Hg2Ga2S3Te (space group Pm) / DFT-r2SCAN / mean distance between the Hg site and its first-shell neighbors 2.951 Å
Pd8Co3 (space group No. 12) / SOGGA / net magnetic moment μ 0.79 μ_B/atom
Zn2BaAs2 (space group No. 164) / DFT-r2SCAN / cell volume per atom 24.1 Å³/atom [experimental value: Zn2BaAs2 (Pnma): volume = 23.19 Å³/atom (diffraction)]
K2H4CoTe2O10 (space group P-1) / DFT-PBEsol / imaginary part of the refractive index at 589 nm 0.277 / real part of the complex refractive index at 193 nm 2.019
Hf2NbVO8F2 (space group Cm) / DFT-r2SCAN / cell volume per atom 16.3 Å³/atom
C10HgMn2O10 (space group No. 2), +4.5% biaxial strain in the (010) plane / r²SCAN+rVV10 / cell volume per atom 15.6 Å³/atom [experimental value: unstrained C10HgMn2O10 (P-1): volume = 16.19 Å³/atom (diffraction)]
Ba2NbMoO6 (space group Fm-3m) / MACE-MPA-0 (machine-learned potential) (remark: not the ground state) / lowest q = 0 optical phonon frequency ν_opt (minus sign if imaginary) 71.47 cm^-1
CrB-type LaGa (space group Cmcm) / DFT-PBEsol / ΔEf -0.59 eV atom⁻¹
Rh6PdPt (space group Cmmm) / MACE-MPA-0 (machine-learned potential) / ΔEf 0.02 eV atom⁻¹
In2LaNaI6 (space group No. 146), -1.5% uniaxial strain along [0001] / PET-OMat-S (machine-learned potential) / energy difference ΔE with respect to the unstrained lattice 0.259 meV per atom / applied uniaxial stress (σ > 0 for tension) -0.117 GPa
Pt3V2S4Se6 (space group No. 156), +0.75% biaxial strain in the (0001) plane / r²SCAN+D3(BJ) / net magnetic moment μ 0.16 μ_B/atom
BeCdHgS3 (space group P3m1) / DFT-PBEsol / ΔEf -0.50 eV atom⁻¹
Pt4TiTe10 (space group No. 12), at 3 GPa / r²SCAN+D3(BJ) / lattice parameter along the a axis 22.47 Å / unit cell dimension b 3.969 Å / c 8.685 Å / mass density 9.607 g/cm³ / ⟨dNN⟩ 2.685 Å / ⟨dNN⟩ (Ti site, 6-fold coordination) 2.733 Å
C20H20S2 (space group No. 2), at 2 GPa / SCC-DFTB+LJ (tight binding) (remark: doubtful) / hole eff. mass (directional harmonic avg.) 7.894 m0
Al4NiCoRu2 (space group No. 99) / r²SCAN+rVV10 / cell volume per atom 12.4 Å³/atom
Nb3TaRu4 (space group P4/mmm) / DFT (LDA) (remark: doubtful: it includes the strain energy of another functional's geometry) / ΔEf -0.20 eV atom⁻¹
GaAl3In6P10 (space group No. 6) / DFT-r2SCAN / me* 0.18 m0
CuAuCl6 (space group No. 148) / B3PW91 (remark: doubtful) / theoretical energy band gap 0.97 eV
CdSnSi2O7 (space group C2) / MACE-MPA-0 (machine-learned potential) / ΔEf -2.34 eV atom⁻¹
MnGa4 (space group Im-3m), +4.5% shear strain between [110] and [001] / SevenNet-l3i5 (machine-learned potential) (remark: not the ground state) / energy difference ΔE with respect to the unstrained lattice 4.964 meV per atom / shear stress 2.009 GPa
In6BaSi2 (space group No. 123) / PET-OMAD-S (machine-learned potential) / ΔEf -0.10 eV atom⁻¹
MoTiZrO6 (space group No. 8) / DFT-PBEsol / ΔEf -2.76 eV atom⁻¹
NbW2S6 (space group Cm) / DFT-r2SCAN (remark: doubtful: it includes the strain energy of another functional's geometry) / ΔEf -1.02 eV atom⁻¹
Zr7C3N4 (space group No. 166) / DFT-PBEsol / cell volume per atom 12.2 Å³/atom
CrGeAl2 (space group No. 139) / DFT-r2SCAN / cell volume per atom 15.0 Å³/atom
Cs2Au2SeS5 (space group C2) / BLYP / me* 0.63 m0
Ga12Hf (space group No. 225) / SCAN+rVV10 / reflectivity at 589 nm 66.88 % / real part of the complex refractive index at 589 nm 3.533 / imaginary part of the refractive index at 589 nm 4.704 / real part of the complex refractive index at 193 nm 0.495 / imaginary part of the refractive index at 193 nm 2.212
SnCd4SiO8 (space group No. 10), at 4.5 GPa / DFT-r2SCAN / largest Sn–ligand distance in the first coordination shell 2.065 Å / volumetric change -2.572 %
InAsS4 (space group I-4) / PET-OMat-S (machine-learned potential) / ΔEf -0.21 eV atom⁻¹
B6NP5 (space group No. 25), +3% biaxial strain in the (001) plane / DFT-HSE06 / cell volume per atom 11.0 Å³/atom
GeBi2S2Te2 (space group No. 44), at 6 GPa / r²SCAN+rVV10+SOC / cell volume per atom 26.5 Å³/atom
WSn2Se4Te2 (space group No. 156) / DFT-HSE06 / density of states N(E) averaged over approximately EF ± 0.2 eV 0.092 states/eV per atom